## In3GaSe3S in P3m1, +1.5% biaxial strain in the (0001) plane
PBE+D3(BJ) results
energy relative to the unstrained cell: 3.114 meV/atom
mean in-plane stress, positive in tension: 1.186 GPa

## hexagonal BaTiS3 in P63/mmc, #194
DFT (PBEsol) results
volume: 21.8 Å³/atom
observed: volume 22.92 Å³/atom (diffraction)

## monoclinic Ta3Nb3AsP5 in Cm, #8, -1.2% uniaxial strain parallel to [001]
DFT (PBEsol) results
energy relative to the unstrained cell: 1.838 meV/atom
uniaxial stress, positive in tension: -2.954 GPa

## LaCrSb3 in Pbcm
DFT (PBE) results
volume: 25.9 Å³/atom

## hexagonal Rb6MnO4 in P63mc, #186
PET-OMat-S (machine-learned potential) results
remark: not the ground state
bulk modulus: 25 GPa

## hexagonal Ti5CoSn3 in P63/mcm, #193
DFT (PBE) results
largest spin moment on one atom: 0.000 μB

## tetragonal ZrNbN2 in P4/mmm, #123, (001)-plane biaxial strain: +1.2%
MACE-MPA-0 (machine-learned potential) results
remark: without LO-TO splitting
highest zone-center phonon frequency: 405 cm-1

## monoclinic Sb2FeAlO6 in C2/m, #12
DFT (PBEsol) results
mean distance from the Sb site to its first shell of neighbours: 2.052 Å